Computed values

Al<sub>3</sub>B<sub>5</sub>N<sub>8</sub> [P3m1], under an applied pressure of 0.5 GPa
functional: PBE+D3(BJ)
cell volume per atom: 9.6 A^3/atom

chalcopyrite BeSnAs2 [I-42d]
functional: PBEsol
softest optical mode frequency at q = 0 (negative if unstable): 75.47 cm-1

BaTe<sub>3</sub>Ti [P6<sub>3</sub>/mmc], +2% biaxial strain in (0001), no Poisson relaxation
functional: r²SCAN
density of states within about 0.2 eV of the Fermi energy: 0.373 states/eV per atom
strain energy E<sub>s</sub>: 5.974 meV atom⁻¹
avg. in-plane stress (+ = tension): 1.451 GPa

Al<sub>2</sub>CuInO<sub>4</sub> [P-6m2]
functional: PBE
unit cell dimension a: 2.912 angstrom
cell length c: 12.21 angstrom
density: 5.490 g/cm^3
mean distance to the closest neighbouring atom: 1.960 angstrom

epsilon-indium(III) sulfide, +1% (10-10) biaxial strain
functional: PBE
cell length c: 18.06 angstrom
density: 4.667 g/cm^3
mean distance to the closest neighbouring atom: 2.595 angstrom
shortest bond length from S to its first coordination sphere: 2.592 angstrom
longest S–neighbour distance in the first coordination sphere: 2.761 angstrom
strain component in the direction normal to (10-10): -0.935 %
measured: unstrained In2S3 (R-3c): a = 6.561, c = 17.57 Å (diffraction); unstrained In2S3 (β, I41/amd): density = 4.63 g/cm³ (300 K)

NaS<sub>3</sub>V [R3c]
functional: SevenNet-0+D3(BJ) (machine-learned potential)
single-crystal elastic constant C11: 79.61 GPa
single-crystal elastic constant C12: 68.19 GPa
single-crystal elastic constant C13: 41.64 GPa
single-crystal elastic constant C33: 60.66 GPa
single-crystal elastic constant C44: -9.05 GPa

thallium arsenic selenide [R3m]
functional: r²SCAN
cell volume per atom: 30.1 A^3/atom
measured: volume = 28.50 Å³/atom (diffraction)

hafnium indium carbide MAX phase
functional: PBEsol
density: 11.68 g/cm^3
mean distance to the closest neighbouring atom: 2.466 angstrom
unit cell dimension a: 3.287 angstrom
cell length c: 14.70 angstrom
average of the 3 shortest interatomic distances from the Hf site: 2.250 angstrom
measured: density = 11.57 g/cm³ (theoretical density from lattice parameters), a = 3.3, c = 14.73 Å (MAX phase)

V3P2Se3 [P-62m]
functional: LDA
density of states within about 0.2 eV of the Fermi energy: 0.853 states/eV per atom
spin polarisation of the electronic states near the Fermi level: 17.13 %
maximum local spin moment: 0.782 Bohr magnetons

CHf<sub>3</sub>N<sub>3</sub>Ti [I4mm]
functional: MACE-MPA-0 (machine-learned potential)
bulk modulus B<sub>0</sub>: 287 GPa

CdGeSTe [R3m]
functional: r²SCAN
computed E<sub>g</sub>: 0.32 eV

Al<sub>2</sub>GaN<sub>4</sub>Y [P3m1]
functional: PET-OMat-S (machine-learned potential)
remark: doubtful: the cell is unstable against strain in DFT
single-crystal elastic constant C44: 53.84 GPa
ν (Hill average): 0.280
longitudinal wave speed c<sub>L</sub> in a polycrystal: 7.510 km s⁻¹
polycrystalline transverse sound velocity: 4.152 km s⁻¹
Debye temperature derived from elastic moduli: 590.2 K